Calculated properties

When CoMnCsAs$_{2}$ in P4/mmm (transition: Néel) is calculated with PBE linear response, the Curie-Weiss temperature from linear response is 1001 K.
When FeTlSe$_{2}$ in C2/m (transition: Néel) is calculated with r2SCAN linear response, the Curie-Weiss temperature from linear response is -2283 K, the magnon band width W$_{mag}$ (linear-response method) is 235 meV and the magnon velocity from linear response is 96.7 km/s.
When K2NiF4-type NiRb$_{2}$F$_{4}$ (transition: Néel) is calculated with PBE+U linear response, the Curie-Weiss temperature from linear response is -175 K, the magnon band width W$_{mag}$ (linear-response method) is 46 meV and the magnon velocity from linear response is 20.2 km/s.
When MnNa$_{2}$Se$_{2}$ in Ibam (transition: Néel) is calculated with PBE+U linear response, the Curie-Weiss temperature from linear response is -652 K, the magnon band width W$_{mag}$ (linear-response method) is 66 meV and the magnon velocity from linear response is 29.9 km/s.
When PdCoCs$_{2}$F$_{6}$ in Fm$\bar{3}$m (transition: Curie) is calculated with r2SCAN linear response, the Curie-Weiss temperature from linear response is -499 K, the magnon band width W$_{mag}$ (linear-response method) is 157 meV and the magnon stiffness (linear response) is 1734 meV Å².
When Rh$_{2}$MnV in Fm$\bar{3}$m (transition: Curie) is calculated with PBE linear response, the Curie-Weiss temperature from linear response is 443 K and the magnon band width W$_{mag}$ (linear-response method) is 90 meV.
When BeFe$_{4}$P in I422 (transition: Curie) is calculated with PBE linear response, the Curie-Weiss temperature from linear response is 1422 K and the magnon band width W$_{mag}$ (linear-response method) is 582 meV.
When B2 CoFe in Pm$\bar{3}$m (transition: Curie) is calculated with PBE linear response, the Curie-Weiss temperature from linear response is 2013 K.
When Fe3Ir3Ga2 in P-4m2 (transition: Curie) is calculated with PBE linear response, the Curie-Weiss temperature from linear response is 1083 K, the magnon band width W$_{mag}$ (linear-response method) is 523 meV and the magnon stiffness (linear response) is 504 meV Å².
We ran r2SCAN linear response on CrFe$_{3}$O$_{6}$ in Cm (transition: Curie) and found that its Curie-Weiss temperature from linear response is -1369 K.
When PdFeRbF$_{6}$ in F$\bar{4}$3m (transition: Curie) is calculated with PBE+U linear response, the Curie-Weiss temperature from linear response is -419 K, the magnon band width W$_{mag}$ (linear-response method) is 208 meV and the magnon stiffness (linear response) is 733 meV Å².
We ran r2SCAN linear response on VSrHO$_{2}$ in P4/mmm (transition: Néel) and found that its Curie-Weiss temperature from linear response is -697 K, its magnon band width W$_{mag}$ (linear-response method) is 223 meV and its magnon velocity from linear response is 89.1 km/s.
We ran r2SCAN linear response on MoTaO$_{4}$ in I4$_{1}$md (transition: Néel) and found that its Curie-Weiss temperature from linear response is -250 K.
When CoNiO$_{2}$ in R$\bar{3}$m (transition: Curie) is calculated with r2SCAN linear response, the Curie-Weiss temperature from linear response is -230 K, the magnon band width W$_{mag}$ (linear-response method) is 148 meV and the magnon stiffness (linear response) is 1551 meV Å².
We ran r2SCAN linear response on TaOsK$_{2}$O$_{6}$ in P4/mmm (transition: Néel) and found that its Curie-Weiss temperature from linear response is -912 K, its magnon band width W$_{mag}$ (linear-response method) is 307 meV and its magnon velocity from linear response is 150.6 km/s.
We ran r2SCAN linear response on MnSe in P$\bar{3}$m1 (transition: Néel) and found that its Curie-Weiss temperature from linear response is -1555 K. Experiment gives MnSe (α, Fm-3m) a Curie-Weiss temperature of -361 K (magnetic susceptibility).
We ran PBE+U linear response on FeMnAc$_{2}$O$_{6}$ in P$\bar{1}$ (transition: Curie) and found that its Curie-Weiss temperature from linear response is 582 K, its magnon band width W$_{mag}$ (linear-response method) is 179 meV and its magnon stiffness (linear response) is 214 meV Å².
When Rb3Mn2Cl7 in I4/mmm is calculated with r2SCAN linear response, the Curie-Weiss temperature from linear response is -210 K.
When Fe7Pt in Im-3m (transition: Curie) is calculated with PBE linear response, the Curie-Weiss temperature from linear response is 1635 K and the magnon band width W$_{mag}$ (linear-response method) is 746 meV.
We ran PBE linear response on Co$_{2}$Fe$_{3}$ in R$\bar{3}$m (transition: Curie) and found that its Curie-Weiss temperature from linear response is 2157 K, its magnon band width W$_{mag}$ (linear-response method) is 1335 meV and its magnon stiffness (linear response) is 487 meV Å².
When ZnFeCsP$_{2}$ in P2$_{1}$/c (transition: Néel) is calculated with r2SCAN linear response, the Curie-Weiss temperature from linear response is -1558 K, the magnon band width W$_{mag}$ (linear-response method) is 236 meV and the magnon velocity from linear response is 103.1 km/s.
We ran r2SCAN linear response on FeMn$_{2}$Si in F$\bar{4}$3m (transition: Curie) and found that its Curie-Weiss temperature from linear response is -1694 K, its magnon band width W$_{mag}$ (linear-response method) is 436 meV and its magnon stiffness (linear response) is 566 meV Å².
When NiTcO3 in R-3 (transition: Néel) is calculated with r2SCAN linear response, the Curie-Weiss temperature from linear response is -965 K.
We ran PBE linear response on CuRhF6 in R-3 (transition: Curie) and found that its Curie-Weiss temperature from linear response is 285 K, its magnon band width W$_{mag}$ (linear-response method) is 551 meV and its magnon stiffness (linear response) is 386 meV Å².
We ran PBE linear response on CoMn in Pm$\bar{3}$m (transition: Curie) and found that its Curie-Weiss temperature from linear response is 693 K and its magnon band width W$_{mag}$ (linear-response method) is 529 meV.
When CrPdRbF$_{6}$ in Amm2 (transition: Néel) is calculated with PBE linear response, the Curie-Weiss temperature from linear response is -47 K, the magnon band width W$_{mag}$ (linear-response method) is 147 meV and the magnon velocity from linear response is 24.1 km/s.
We ran r2SCAN linear response on TlPdCl3 in Cmcm (transition: Néel) and found that its Curie-Weiss temperature from linear response is -256 K, its magnon band width W$_{mag}$ (linear-response method) is 187 meV and its magnon velocity from linear response is 94.1 km/s.
We ran r2SCAN linear response on WNi$_{2}$MgN$_{4}$ in I4/mmm and found that its Curie-Weiss temperature from linear response is -648 K.
We ran r2SCAN linear response on SnPdF$_{6}$ in I4/m (transition: Néel) and found that its Curie-Weiss temperature from linear response is -94 K, its magnon band width W$_{mag}$ (linear-response method) is 22 meV and its magnon velocity from linear response is 13.5 km/s.
When Co4S5 in I-4 (transition: Néel) is calculated with r2SCAN linear response, the Curie-Weiss temperature from linear response is -697 K.
We ran r2SCAN linear response on Mn$_{2}$SiO$_{4}$ in I$\bar{4}$2d (transition: Néel) and found that its Curie-Weiss temperature from linear response is -405 K. Measurements on Mn2SiO4 (orthorhombic, Pnma) find a Curie-Weiss temperature of -163 K.
When BaMoP$_{2}$O$_{8}$ in C2/m is calculated with r2SCAN linear response, the Curie-Weiss temperature from linear response is -11 K. As measured, it has a Curie-Weiss temperature of -111 K (give or take 11, from the magnetic susceptibility, on a polycrystal).